With DFT (PBEsol), we obtain for K3NbO8 in I-42m a volume of 15.0 Å³/atom.

With optB88-vdW, we obtain for TaNbN2 in P-6m2 (ε_[0001] = -1%, uniaxial) a volume of 10.9 Å³/atom.

With vdW-DF-cx, we obtain for ScInH2F2 in R3m a volume of 15.6 Å³/atom.

Calculations on Fe5Co4Ni in R-3m with MACE-MPA-0 (machine-learned potential) yield a volume of 11.7 Å³/atom.

Calculations on Mo3InTe3 in P63/m with DFT (LDA) yield a volume of 24.3 Å³/atom.

Calculations on ZnPbO2 in P4mm (ε_[100] = +2%, uniaxial) with rVV10 yield a volume of 16.4 Å³/atom.

Experiment gives Co (Fm-3m) a volume of 11.13 Å³/atom (diffraction). Calculations on Co in Fm-3m (no spin) with RPBE yield a volume of 10.6 Å³/atom.

Experimentally, TiO2 (P42/mnm) has a volume of 10.39 Å³/atom (diffraction). With SevenNet-l3i5 (machine-learned potential), we obtain for TiO2 in Pnma a volume of 17.1 Å³/atom.

As measured, NaO4I (I41/a) at ambient pressure has a volume of 14.18 Å³/atom (diffraction). Calculations on scheelite-type NaO4I (6 GPa) with DFT (LDA) yield a volume of 11.6 Å³/atom.

Calculations on Y3CF5 in P-62m (4 GPa) with DFT (r2SCAN) yield a volume of 13.7 Å³/atom.

With DFT (PBEsol), we obtain for MgIn3 in Pm-3m a volume of 24.0 Å³/atom.

Measurements on CuS (P63/mmc) find a volume of 16.82 Å³/atom (55 K, diffraction). With r2SCAN+D3(BJ), we obtain for CuS in Pmmn a volume of 15.6 Å³/atom.

With WC, we obtain for Ge2Sb2Se5 in Cm a volume of 26.1 Å³/atom.

With DFT (LDA), we obtain for SnGeSb2Te5 in Cm (+2% biaxial strain in the (010) plane) a volume of 32.1 Å³/atom.

Calculations on HfZrVTe6 in P3m1 with PBE+D3(BJ) yield a volume of 26.6 Å³/atom.

When SnS (Pnma) is measured, the volume is 24.31 Å³/atom (diffraction). Calculations on SnS in Pnma with PET-MAD-S 1.6 (machine-learned potential) yield a volume of 25.3 Å³/atom.